[HSE06] double perovskite Ca₂NiOsO₆: electronic band gap at the HSE06 level = 0.97 eV [experiment: band gap = 0.33 eV (polycrystal, transport gap from activated four-probe dc conductivity)]
[PBE] NbCo₄Pt₅ (space group Pmmm, No. 47): net magnetisation μ0M calculated with the PBE functional = 0.65 T